First-principles data

DFT (PBE) gives a (11-20)-oriented surface of ordered Ga0.5Al0.5As (No. 156) (6.1 Å thin film) an ionization energy of 5.38 eV.
HSE06@PBE predicts that a sheet of Sn3ZnO4 (Pmm2) (1 layer) (remark: doubtful) has an ionization energy of 5.58 eV.
DFT (r2SCAN) gives a (11-20)-oriented surface of RbLuOS (No. 160) (5.5 Å thin film) an ionization energy of 4.39 eV.
DFT (PBE) gives a (001)-oriented surface of Ga2Ge2O7 (No. 15) (9.3 Å thin film) an ionization energy of 7.35 eV.
PBE+D4 gives a (010)-oriented surface of Al4P2AsSb (No. 8) (6.1 Å thin film) an ionization energy of 5.35 eV.
optB88-vdW gives a nanosheet of ordered GeS0.5Se0.5 (No. 11) (layer count 1) an ionization energy of 4.82 eV. In experiments on GeS0.5Se0.5 (alloy, Pnma), the ionisation energy is 5.6 eV (XPS).
DFT (r2SCAN) predicts that a (100)-oriented surface of α-LiSiNO (10.5 Å thin film) has an ionization energy of 6.18 eV.
HSEsol gives a sheet of PVC2 an ionization energy of 6.88 eV.
PBE0@PBE gives an As dopant on a P site (AsP) (site 3 of 3) in a sheet of SiP (silicon phosphide) (site fraction 1/18) (remark: doubtful) an ionization energy of 6.46 eV.
DFT (PBEsol) predicts that a (001)-oriented surface of clinoenstatite-type magnesium metagermanate (5.1 Å thin film) has an ionization energy of 6.40 eV.
PBE+D3(BJ) gives the (11-20) surface of CaHCl (P63/mmc) (5.8 Å film) an ionization energy of 4.57 eV.
DFT (LDA) predicts that a nanosheet of ordered MoS1.5Se0.5 (No. 11) (layer count 1) (remark: doubtful) has an ionization energy of 5.80 eV.
DFT (PBEsol) gives a (010)-oriented surface of In3AlP2As2 (No. 8) (8.3 Å thin film) an ionization energy of 5.20 eV.
DFT (PBE) gives a (11-20)-oriented surface of In3AsSb2 (No. 156) (4.5 Å thin film) an ionization energy of 4.77 eV.
SCAN gives a nanosheet of SnGeSSe3 (No. 6) (2L) (remark: doubtful) an ionization energy of 5.89 eV.
DFT (r2SCAN) gives a (001)-oriented surface of B1 lead sulfide (15.0 Å thin film) an ionization energy of 4.54 eV. Measurements on PbS (Fm-3m) find an ionisation energy of 5 eV (photoemission threshold).